Computed values

When ordered Sn0.2Si0.8C (P3m1, #156) is calculated with GGA-PBEsol, the theoretical smallest direct gap is 2.112 eV.

We ran PBE+D3 on Bi3Sb5 (R3m, #160) (remark: doubtful: the gap is so narrow that the bands may be crossed or inverted) and found that its theoretical smallest direct gap is 0.145 eV.

We ran GW (G0W0 from PBE) on rutile tin(IV) oxide and found that its theoretical smallest direct gap is 2.457 eV. As measured, it has a band gap of 3.5 eV (approximate).

We ran PBE0@PBE on low cristobalite (silicon(IV) oxide) (uniaxially strained by +1.2% along [100]) and found that its theoretical smallest direct gap is 8.139 eV. When unstrained SiO2 (P42/mnm) is measured, the optical gap is 8.75 eV (single crystal, 290 K, optical absorption threshold).

When Al3BN4 (P3m1, #156) (under 2 GPa) is calculated with HSE06@PBE, the theoretical smallest direct gap is 6.120 eV.

When ilmenite-type ZnSiO3 (R-3) is calculated with HSE06@PBE, the theoretical smallest direct gap is 5.614 eV.

When yttrium orthoniobate (YNbO4) (Cmmm, #65) is calculated with LDA, the theoretical smallest direct gap is 2.313 eV. Experiment gives YNbO4 (C2/c) a band gap of 4.1 eV (powder, absorption edge and luminescence excitation).

When oldhamite (calcium monosulfide) is calculated with HSE06@PBE, the theoretical smallest direct gap is 4.418 eV. In experiments on CaS (Fm-3m), the smallest direct gap is 5.3 eV.

We ran HSEsol on fluorite TiO2 (Fm-3m) and found that its theoretical smallest direct gap is 3.220 eV. Measurements on TiO2 (anatase, I41/amd) find a smallest direct gap of 3.98 eV (experiment quoted from earlier work).

When AlGaIn2O6 (P-6m2, #187) (under 2 GPa) is calculated with HSE06@PBE, the theoretical smallest direct gap is 4.144 eV.

We ran GGA-PBE on GaN8ScY6 (C2/m, #12) (+3% [010] uniaxial strain, lateral dimensions fixed) and found that its theoretical smallest direct gap is 0.644 eV.

When Ge2S2Sc2Te3 (Cm, #8) (under 3 GPa) is calculated with r²SCAN, the theoretical smallest direct gap is 0.614 eV.

When GeSSeSn (P3m1, #156) is calculated with B3LYP (remark: doubtful: the step to a band edge, which was taken from another method's bands, may not hold here), the theoretical smallest direct gap is 1.674 eV.

When InAl2P3 (Pmm2) is calculated with GGA-PBE, the theoretical smallest direct gap is 1.600 eV.

We ran PBE0 on inverse perovskite Ca3OSn and found that its theoretical smallest direct gap is 0.785 eV.

When beta-MgCl2 (P-3m1) is calculated with GW (G0W0 from PBE), the theoretical smallest direct gap is 8.173 eV. In experiments on MgCl2 (R-3m), the band gap is 7.5 eV (estimated from Cl K X-ray emission and absorption spectra).

When Ga2SeS (P63mc) is calculated with HSE06@PBE, the theoretical smallest direct gap is 1.993 eV.

We ran GGA-PBEsol on a sheet of WMoO6 (-1% uniaxial strain in its plane, at right angles to a shortest lattice vector) and found that its theoretical smallest direct gap is 1.752 eV.

We ran rVV10 on beta-trisilicon tetranitride and found that its theoretical smallest direct gap is 4.444 eV. When Si3N4 (cubic spinel, Fd-3m) is measured, the band gap is 4.8 eV (powder, soft X-ray absorption and emission spectroscopy).

We ran GW (G0W0 from PBE) on MoSeTe (P-6m2, #187) and found that its theoretical smallest direct gap is 1.012 eV.

When C5PbSi4 (R3m, #160) is calculated with r²SCAN, the theoretical smallest direct gap is 1.231 eV.

We ran HSE06@PBE on I4S2Sb4SeTe (Pm, #6) (under +1.2% shear between [010] and [100]) and found that its theoretical smallest direct gap is 1.649 eV.

We ran GW (G0W0 from PBE) on orthorhombic GeS (Pnma) and found that its theoretical smallest direct gap is 1.749 eV. Experimentally, it has a smallest direct gap of 1.7 eV (single crystal, 20 K, photoreflectance).

We ran r²SCAN on Sc2GaN3 (Immm) and found that its theoretical smallest direct gap is 2.139 eV.